DFT results

Compound & Space group & System & Method & Remark & Result & experiment \\
\hline
NiPdGeSi & Pmc2₁, no. 26 & -1.2% axial strain in the [100] direction & LDA & - & density of states within about 0.2 eV of the Fermi energy 0.251 states/eV per atom; strain energy 0.759 meV per atom; σ (uniaxial, tension positive) -1.377 GPa & - \\
Ti₃Ba₄O₁₀ & Cmce, no. 64 & +2.4% axial strain in the [010] direction & PBEsol & - & average volume per atom 13.8 Å³/atom & - \\
Al₃CuNiPt & P4mm, no. 99 & - & PET-OMat-S (machine-learned potential) & - & average volume per atom 13.4 Å³/atom & - \\
GaAl₃S₆ & R3, no. 146 & +2.25% axial strain in the [0001] direction & PBE & - & lattice parameter a 6.082 Å; c-axis length 16.92 Å; ρ 3.153 g/cm^3; mean NN distance 2.402 Å; distance from sulfur to the closest atom in its first coordination shell 2.394 Å; largest S–ligand distance in the first coordination shell 2.595 Å & - \\
GeSe & - & sheet, biaxial strain ε∥ = +1.5% & PBEsol & without LO-TO splitting & top zone-centre optical mode 239 cm^-1 & - \\
MoWSe₄ & P-6m2, no. 187 & under biaxial strain of -3.6% in the (0001) plane, other dimensions fixed & rev-vdW-DF2 & - & mean NN distance 2.521 Å; distance from selenium to the closest atom in its first coordination shell 2.516 Å; largest Se–ligand distance in the first coordination shell 2.525 Å & - \\
LuF₃ & P-3m1, no. 164 & +1.2% isotropic strain within the (0001) plane & PET-MAD-S 1.6 (machine-learned potential) & - & strain energy 2.576 meV per atom; average in-plane stress (σxx + σyy)/2 (tensile > 0) 2.435 GPa & - \\
Zr₂CaBaO₆ & Amm2, no. 38 & - & LDA & - & theoretical electronic band gap 3.30 eV & - \\
Sc₂YAs₃ & P4/mmm, no. 123 & - & LDA & - & density of states within about 0.4 eV of the Fermi energy 0.143 states/eV per atom & - \\
zinc-blende AlP & F-43m & -1.6% uniaxial strain along [110] & PBEsol & without LO-TO splitting & top zone-centre optical mode 441 cm^-1 & unstrained AlP (F-43m): zone-centre TO phonon = 13.2 THz \\
Al₈Cu₂PtRu & C222, no. 21 & - & MACE-MPA-0 (machine-learned potential) & - & average volume per atom 15.4 Å³/atom & - \\
Au₄PF & P-43m, no. 215 & - & PBEsol & without LO-TO splitting & top zone-centre optical mode 467 cm^-1 & - \\
T-phase FeBiO₃ & - & - & rev-vdW-DF2 & doubtful & hole effective mass mh* harmonically averaged over directions 1.947 m₀ & - \\
ZrHfSiGeTe₈ & - & sheet, uniaxially strained by +2% along a shortest lattice vector & optB88-vdW & - & theoretical electronic band gap 0.93 eV & - \\
GaB5N5P & P3m1 & -1.2% biaxial strain in the (0001) plane & PET-OMat-S (machine-learned potential) & - & strain energy 3.796 meV per atom; average in-plane stress (σxx + σyy)/2 (tensile > 0) -6.640 GPa & - \\
HfSi₂CGe₂ & Imm2, no. 44 & - & PET-OMat-S (machine-learned potential) & - & bulk modulus K 93 GPa & - \\
SrBaSb₄O₁₂ & P2/m, no. 10 & - & MACE-MPA-0 (machine-learned potential) & without LO-TO splitting & top zone-centre optical mode 664 cm^-1 & - \\
LiOH & P4/nmm, no. 129 & - & r2SCAN+D4 & - & average volume per atom 8.5 Å³/atom & volume = 9.08 Å³/atom (diffraction) \\
VKTe₂ & R3m, no. 160 & - & SevenNet-0 (machine-learned potential) & - & C44 12.42 GPa; Poisson's ratio (Voigt–Reuss–Hill average) 0.322; longitudinal wave velocity of the polycrystalline aggregate 3.382 km/s; transverse sound velocity vt of the polycrystalline aggregate 1.733 km/s; Debye temperature derived from elastic moduli 183.8 K & - \\
ZrSi2O6 & C222 & +2% uniaxial strain along [100] & PBE & - & largest O–ligand distance in the first coordination shell 1.634 Å; mean strain normal to the load axis -0.689 % & - \\
SiGe & P2₁/m, no. 11 & under biaxial strain of +2.4% in the (001) plane, other dimensions fixed & Tersoff (force field) & without LO-TO splitting & top zone-centre optical mode 487 cm^-1 & Si0.5Ge0.5 (diamond-type random alloy, Fd-3m): highest zone-centre phonon = 490 cm⁻¹ (film, 300 K, Raman scattering) \\
AlGa₄As₄Sb & Imm2, no. 44 & -2.4% axial strain in the [001] direction & PBE0 & - & theoretical electronic band gap 1.35 eV & - \\
tetragonal ZrOS & P4/nmm & +3% uniaxial strain along [110] & PBEsol & - & average volume per atom 13.6 Å³/atom & unstrained ZrOS (P213): volume = 15.40 Å³/atom (diffraction) \\
Cr₂BiNa₃O₆ & C2/m, no. 12 & - & PBE+U & - & ΔHf -2.00 eV per atom & - \\
NbHfGe₄ & F222, no. 22 & +3% isotropic strain within the (001) plane & PET-MAD-S 1.6 (machine-learned potential) & - & average volume per atom 17.5 Å³/atom & - \\
PtCs₂C₂ & P-3m1, no. 164 & - & AM05 & - & average volume per atom 29.1 Å³/atom & volume = 28.71 Å³/atom (diffraction) \\
TiBaO₃ & Amm2, no. 38 & +1.2% isotropic strain within the (100) plane & SevenNet-l3i5 (machine-learned potential) & - & average volume per atom 13.8 Å³/atom & unstrained TiBaO3 (Amm2): volume = 12.87 Å³/atom (diffraction) \\
Li4AgF5 & I4/mmm & - & PBEsol & - & hole effective mass mh* harmonically averaged over directions 0.983 m₀ & - \\
Ti₅C₃Si₂ & C2/m, no. 12 & at 3 GPa & LDA & - & average volume per atom 11.6 Å³/atom & - \\
TaSiCSn & P3m1, no. 156 & - & PBEsol & - & density of states within about 0.2 eV of the Fermi energy 0.685 states/eV per atom & - \\
FeNiB2 & Amm2 & -2% uniaxial strain along [010] & PBEsol & - & lattice parameter a 3.022 Å; b lattice parameter 2.795 Å; c-axis length 7.278 Å; ρ 7.355 g/cm^3; mean NN distance 1.957 Å; distance from nickel to the closest atom in its first coordination shell 2.067 Å & - \\
pyrite-type PtP2 & Pa-3 & - & PBE & - & electron effective mass m* 0.21 m₀ & - \\